Computed values

compound  symmetry  system  theory  remark  result  experiment
CuCrO2  C2/m  -  SevenNet-l3i5 (machine-learned potential)  -  average volume per atom 11.5 Å3/atom  CuCrO2 (R-3m): volume = 10.91 Å³/atom (diffraction)
BiSbTe3  Cc  -  PET-MAD-S 1.6 (machine-learned potential)  -  average volume per atom 35.4 Å3/atom  -
beta-GaSe  P6_3/mmc  -  PBE+D3(BJ)  -  average volume per atom 24.5 Å3/atom  volume = 24.13 Å³/atom (diffraction)
GeSi2N4  Pm  -1.5% equibiaxial strain in (100)  HSE06@PBE  -  computed direct band gap 5.188 eV  -
Cs2LiInCl6  Fm-3m  -  GW (G0W0@PBE)  -  computed direct band gap 5.110 eV  -
GeSn2ZnO4  Imm2  at 3 GPa  HSE06@PBE  -  computed electronic band gap 1.57 eV  -
HfVN2  P-6m2  +2.4% biaxial strain in the (0001) plane  DFT-PBE  -  average volume per atom 10.5 Å3/atom  -
Sr3LaTaAl3O12  Amm2  -0.8% uniaxial strain along [100]  MACE-MPA-0 (machine-learned potential)  -  strain energy Es 0.558 meV/atom; applied uniaxial stress (σ > 0 for tension) -1.917 GPa  -
BiAlO2Te  I4mm  -  DFT-PBE  -  E_f -1.25 eV per atom  -
Pb3SnNb2O9  P4/mmm  -  DFT-PBEsol  -  average volume per atom 13.3 Å3/atom  -
Zn5S3Se2  R3m  -  optB88-vdW  -  electron band mass 0.14 m_e  -
BiTeI  -  2D sheet  DFT (LDA)  doubtful  VBM depth below vacuum 5.72 eV  -
Fe2CoPtB2  Pma2  -  DFT-PBEsol  -  E_f -0.24 eV per atom  -
AgIn  P4/mmm  +2.4% equibiaxial strain in (001)  PW91  -  computed electronic band gap 0.00 eV  -
InGa3Se2S2  P3m1  uniaxial [11-20] strain of -1%  PBE+D3(BJ)  -  average transverse strain 0.229 %  -
CaO  -  +1% equibiaxial strain in (001)  r²SCAN+D3(BJ)-ATM  -  lowest zone-center optical phonon frequency (negative if imaginary) 265.9 1/cm; direction-averaged optical dielectric constant 3.519  unstrained CaO (Fm-3m): electronic permittivity = 3.28 (square of refractive index)
AlB3P4  Imm2  -  DFT (r2SCAN)  doubtful: the gap is so narrow that the bands may be crossed or inverted  computed electronic band gap 0.09 eV  -
GaS  -  2D sheet  MS2  -  computed direct band gap 3.005 eV  -
TiW  Cmmm  -  EAM (force field)  without LO-TO splitting  highest-frequency Γ mode without LO–TO splitting 285 1/cm  -
SrZn2Sb2  P-3m1  +1.5% uniaxial strain along [11-20]  DFT (r2SCAN)  -  average transverse strain -0.350 %  -
CrI2  P2_1  uniaxial [100] strain of -3%  DFT (LDA)  -  highest spin magnetic moment among all atomic sites 3.593 Bohr magnetons  unstrained CrI2 (Cmc21): ordered moment = 2.95 μB (for Cr, 8 K, time-of-flight neutron powder diffraction)
HfSiO4  Cmmm  -1.2% biaxial strain in the (001) plane  PET-MAD-S 1.6 (machine-learned potential)  -  strain energy Es 4.643 meV/atom; mean in-plane stress σ∥ (positive = tensile) -6.279 GPa  -
LiMg14SbO16  P4/mmm  -  PET-OMAD-S (machine-learned potential)  -  average volume per atom 9.8 Å3/atom  -
tetragonal NaTaO3  -  -  BLYP  -  computed electronic band gap 2.16 eV  NaTaO3 (Pnma): band gap = 3.91 eV
wurtzite InP  P6_3mc  -  DFT-PBE  -  average volume per atom 26.4 Å3/atom  InP (F-43m): volume = 25.27 Å³/atom (diffraction)
Mn6InSn  P-6m2  -  DFT (LDA)  not the ground state  DOS near EF (about ±0.2 eV) 1.631 states/eV per atom; spin polarization near the Fermi level 46.07 %; highest spin magnetic moment among all atomic sites 1.411 Bohr magnetons  -
AlN  P-6m2  -  rVV10  -  B0 92 GPa  AlN (wurtzite, P63mc): bulk modulus = 211 GPa
YAlO3  R-3c  uniaxial [0001] strain of +1.5%  DFT-PBE  -  average volume per atom 10.5 Å3/atom  unstrained YAlO3 (P63/mmc): volume = 12.34 Å³/atom (diffraction)
Au2CuSn3  P6_3/mcm  +3% biaxial strain in (0001), no Poisson relaxation  DFT-PBEsol  -  DOS near EF (about ±0.4 eV) 0.379 states/eV per atom; strain energy Es 21.81 meV/atom; mean in-plane stress σ∥ (positive = tensile) 5.230 GPa  -
Sr2NbTiO6  P4/mmm  +1.5% equibiaxial strain in (001)  DFT (r2SCAN)  -  average volume per atom 12.9 Å3/atom  -
PbBi2Se4  -  sheet  DFT (r2SCAN)  -  VBM depth below vacuum 6.21 eV  -
ZrTiO4  P21/m  -  PBE0  -  computed direct band gap 5.158 eV  ZrTiO4 (alloy, Pbcn): band gap = 3.65 eV (diffuse reflectance at room temperature)